DFT results

## CoFeNi [P3m1]
PBEsol results
net moment: 1.57 μB/atom
expt.: Fe0.3333Co0.3333Ni0.3333 (alloy, Fm-3m): saturation moment per atom 1.7 μB (5 K, SQUID magnetometry)

## In2Mn2N3Cl3 [P-6m2], on the lattice of Y2Mn2N3Cl3
r2SCAN results
net moment: 0.72 μB/atom

## Ba2CoP3 [P2_1/c]
PBE results
net moment: 0.00 μB/atom

## RuCo3Si4 [R3]
PBE results
net moment: 0.12 μB/atom

## huebnerite manganese tungstate
PBE results
net moment: 0.83 μB/atom

## Co2Fe [P-3m1]
rVV10 results
net moment: 1.91 μB/atom

## vanadyl molybdate (VMoO5) [Amm2]
PBEsol results
net moment: 0.08 μB/atom

## CoK3O8V2 [C2/m]
r2SCAN results
net moment: 0.28 μB/atom

## SrMnSi2 [I4/mmm], at 8 GPa
SCAN results
net moment: 0.58 μB/atom

## Ba2MnO6Sc2 [I4/mmm]
rSCAN results
net moment: 0.38 μB/atom

## O6RuSr2Ti [P4/mbm], under biaxial strain of +2% in the (001) plane
PBE results
net moment: 0.20 μB/atom

## CrS4Sn [Cmmm]
PBE results
net moment: 0.35 μB/atom

## CoLa2Ni7Zn2 [P-6m2], under biaxial strain of +1% in the (0001) plane
r2SCAN results
net moment: 0.19 μB/atom

## Nb3S8V [Pmm2]
PBE+D3(BJ) results
net moment: 0.15 μB/atom

## ordered MnSe0.5Te0.5 [P4mm]
LDA results
net moment: 0.69 μB/atom

## YCo5 [P6/mmm]
PBEsol results
net moment: 1.14 μB/atom
expt.: saturation moment per atom 1.37 μB (CaCu5 type, 1.4 K)

## Mo2ReS8Ti [P3m1]
LDA results
net moment: 0.04 μB/atom

## NiSnTe4Tl2 [I-42m]
revPBE results
net moment: 0.10 μB/atom

## O4TiV [I-4m2], at p = 8 GPa
LAK results
net moment: 0.17 μB/atom

## Co2KO6Sc [P4/mmm]
AM05 results
net moment: 0.23 μB/atom

## NbS4V [Cmmm]
LDA results
net moment: 0.04 μB/atom

## Na5CoSO2 [P4/mmm], -0.5% biaxial strain in the (001) plane
PBE0 results
net moment: 0.22 μB/atom

## HfZr2CrN4 [C2/m]
PBEsol results
net moment: 0.12 μB/atom

## Cu2GeMn2Sb [Pmm2], under biaxial strain of -1% in the (100) plane
PBEsol results
net moment: 0.88 μB/atom